Calculated properties

HSE06 run on Al3As5B2 [R3m, #160], -1.2% equibiaxial strain in (10-10) finished: lattice constant c = 46.36 Å, density = 4.221 g/cm³, mean distance to the nearest neighbour = 2.225 Å, shortest distance from B to its first shell of neighbours = 2.048 Å, longest distance from B to its first shell of neighbours = 2.272 Å, strain normal to the (10-10) plane = 0.699 %
HSE06 run on GeNbTa [Fmmm, #69], in the TaNbSi lattice finished: lowest optical phonon at the zone centre (negative if imaginary) = 91.43 cm⁻¹
r2SCAN+SOC run on Ga4LuTi2 [I4/mmm, #139] finished: density of states within about 0.4 eV of the Fermi level = 0.712 states/eV per atom
PET-OMAD-S (machine-learned potential) run on AlPt [C2/m, #12] finished: energy of formation = -0.97 eV/atom; vs measured: AlPt (P213): formation enthalpy -199.9 kJ/mol (quoted from the de Boer and Pretorius compilations)
rev-vdW-DF2 run on L10 IrTa finished: volume = 15.9 Å³/atom; vs measured: IrTa (Pmma): volume 15.47 Å³/atom (diffraction)
PET-OMAD-S (machine-learned potential) run on AgGa2Mo [P4/mmm, #123] finished: bulk modulus = 146 GPa
r²SCAN run on CdHg2MgSe4 [Pm, #6], in the MgCdHg2S4 lattice (remark: without LO-TO splitting) finished: top optical phonon = 332 cm-1
GGA-PBEsol run on AsBaO6Rh [P312, #149] finished: elastic constant C44 = 35.56 GPa, largest spin moment on one atom = 0.891 μB, Poisson's ratio (Hill average) = 0.325, longitudinal speed of sound in a polycrystal = 5.468 km/s, transverse speed of sound in a polycrystal = 2.787 km/s, elastic Debye temperature = 384.5 K
GGA-PBEsol run on ordered Sr0.5Ca0.5O [R-3m, #166] finished: energy of formation = -2.90 eV/atom
PET-OMAD-S+D3(BJ) (machine-learned potential) run on Ba3NAs [P63/mmc] (remark: doubtful: the cell is unstable against strain in DFT) finished: elastic constant C11 = 80.70 GPa, elastic constant C12 = 18.71 GPa, elastic constant C13 = 9.32 GPa, elastic constant C33 = 85.22 GPa, elastic constant C44 = -19.83 GPa
HSE06+D3 run on HfS2 [R-3m, #166] (remark: without LO-TO splitting) finished: top optical phonon = 336 cm-1; vs measured: HfS2 (P-3m1): highest zone-centre phonon 338 cm⁻¹ (Raman at room temperature)
PBEsol+DMFT run on ErCoAg [Imma], on the lattice of ErCoZn finished: largest lasting moment of a d shell in the paramagnet = 0.298 μB, largest instantaneous moment of a d shell = 1.452 μB, mass enhancement of the quasiparticles = 1.384
GGA-PBEsol run on DyPtSi3 [I4mm, #107] finished: net moment = 0.92 μB/atom
PET-OMAD-S (machine-learned potential) run on Nb5WC3N3 [P3m1] (remark: without LO-TO splitting) finished: top optical phonon = 749 cm-1
HISS run on EuGaSiZn2 [I4mm, #107] finished: volume = 19.1 Å³/atom
PET-OMat-S (machine-learned potential) run on MgPt4SbZn [P4/mmm, #123] finished: bulk modulus = 144 GPa